Compound & Space group & Case & lab value & Method & Remark & Result \\
\hline
Fe$_{3}$Co$_{2}$Mn & No. 123 & - & - & GGA-PBE & - & formation enthalpy 0.0 eV per atom \\
SnBiSbSe$_{4}$ & - & 2D sheet & - & GGA-PBEsol & - & lowest optical-branch frequency at the BZ center (negative for an imaginary mode) 31.18 cm-1 \\
GeTi$_{3}$C$_{3}$Sn & No. 156 & - & - & r²SCAN & doubtful: it includes the strain energy of another functional's geometry & formation enthalpy -0.1 eV per atom \\
AsTe & No. 194 & initially wurtzite & - & r2SCAN+D3(BJ) & - & V/N 31 Å3/atom \\
M'-YTaO$_{4}$ & - & - & band gap 5.1 eV (powder, absorption edge and luminescence excitation) & LDA & - & calculated band gap E$_{g}$ 3.9 eV \\
orthorhombic BaI$_{2}$ & No. 62 & +2.25% strain applied along the [100] axis & - & GGA-PBE & without LO-TO splitting & maximum zone-center phonon frequency (no LO-TO splitting) 98 cm-1 \\
Ta6O13 & C2/m & - & - & rSCAN & - & mean density of states in a window of roughly ±0.4 eV centred on E$_{F}$ 0.262 states/eV per atom \\
half-Heusler ScPtSb & - & - & - & LDA & - & elastic stiffness constant C$_{44}$ 69.74 GPa; ν$_{H}$ 0.303; longitudinal wave speed c$_{L}$ in a polycrystal 4.696 km s⁻¹; v$_{t}$ (polycrystal) 2.497 km s⁻¹; elastic-constant Debye temperature T$_{D}$ 303.2 K \\
hcp Cu & P63/mmc & - & Cu (Fm-3m): volume 11.81 Å³/atom (diffraction) & GFN1-xTB (tight binding) & - & V/N 14 Å3/atom \\
PtCo$_{3}$Si$_{4}$ & No. 99 & - & - & PET-OMat-S (machine-learned potential) & - & formation enthalpy -0.4 eV per atom \\
In$_{2}$NAs & No. 31 & (001) in-plane biaxial strain of +3.6%, no out-of-plane cell relaxation & - & PW91 & - & mean in-plane stress σ$_{∥}$ (positive = tensile) 5.116 GPa \\
NiSi2 & Fm-3m & -2% uniaxial strain along [110] & - & GGA-PBEsol & - & mean density of states in a window of roughly ±0.2 eV centred on E$_{F}$ 0.297 states/eV per atom; ⟨v$_{F}$⟩ 6.462 10⁵ m/s; elastic strain energy 2.428 meV per atom; σ$_{uniaxial}$ (tensile > 0) -3.232 GPa \\
Ga$_{2}$Al$_{3}$P$_{3}$As$_{2}$ & No. 8 & (100)-plane biaxial strain: -4.5% & - & SevenNet-0 (machine-learned potential) & - & V/N 21 Å3/atom \\
In2AlPSb2 & I-4m2 & - & - & WC & - & V/N 29 Å3/atom \\
TiNbAl6 & P4/mmm & - & - & GGA-PBEsol & doubtful: it includes the strain energy of another functional's geometry & formation enthalpy -0.4 eV per atom \\
SnO$_{2}$ & - & 2D sheet & - & GGA-PBEsol & - & mean 2D Young's modulus 123.7 N/m \\
3R-MoS$_{2}$ & - & - & - & HSE & - & calculated band gap E$_{g}$ 1.4 eV \\
MgSiN$_{2}$ & No. 187 & lattice fixed to that of MgGeN$_{2}$ & - & GGA-PBEsol & doubtful & mean density of states in a window of roughly ±0.2 eV centred on E$_{F}$ 0.047 states/eV per atom \\
GaN & No. 194 & - & - & rev-vdW-DF2 & doubtful & unit cell dimension c 7.049 Å \\
SnSiO$_{4}$ & No. 3 & - & - & MACE-MPA-0 (machine-learned potential) & without LO-TO splitting & maximum zone-center phonon frequency (no LO-TO splitting) 1002 cm-1 \\
Mo5Al3 & I4/mcm & - & - & GGA-PBE & - & mean density of states in a window of roughly ±0.4 eV centred on E$_{F}$ 0.607 states/eV per atom \\
VFe$_{2}$Co & No. 123 & -0.75% strain applied along the [100] axis & - & rev-vdW-DF2 & doubtful & net magnetization 1.1 μB/atom \\
MoOs$_{2}$Al & No. 225 & - & - & r2SCAN+rVV10 & - & formation enthalpy -0.2 eV per atom \\
In$_{2}$GaAlO$_{6}$ & No. 187 & (11$\bar{2}$0)-plane biaxial strain: -2% & - & GGA-PBEsol & doubtful & hole effective mass (harmonic mean over directions) 1.712 m0 \\
Hf$_{2}$ZrCN$_{2}$ & No. 164 & +2% strain applied along the [0001] axis & - & PET-OMat-S (machine-learned potential) & - & elastic strain energy 4.815 meV per atom; σ$_{uniaxial}$ (tensile > 0) 6.436 GPa \\
Zn$_{2}$HfSnO$_{6}$ & No. 146 & (10$\bar{1}$0)-plane biaxial strain: +1.6% & - & GGA-PBE & - & average electron effective mass 0.29 m0 \\
AlNbO$_{4}$ & No. 60 & (001)-plane biaxial strain: -1.2% & unstrained AlNbO4 (C2/m): static permittivity 12 (ceramic, microwave frequency) & r²SCAN & - & static dielectric constant κ 71 \\
TiNb5N6 & Cmmm & - & - & r²SCAN & - & formation enthalpy -1.3 eV per atom \\
PtCuGa$_{2}$ & No. 123 & - & - & GGA-PBE & - & mean density of states in a window of roughly ±0.2 eV centred on E$_{F}$ 0.307 states/eV per atom; ⟨v$_{F}$⟩ 7.909 10⁵ m/s \\
Sb2PI & P3m1 & at 6 GPa & - & PBE+D3(BJ) & - & mean density of states in a window of roughly ±0.4 eV centred on E$_{F}$ 0.381 states/eV per atom \\
Fe7Ru & Im-3m & - & - & MACE-MPA-0 (machine-learned potential) & - & V/N 12 Å3/atom \\
AuAg$_{9}$In$_{2}$ & No. 65 & - & - & LDA & - & mean density of states in a window of roughly ±0.4 eV centred on E$_{F}$ 0.289 states/eV per atom \\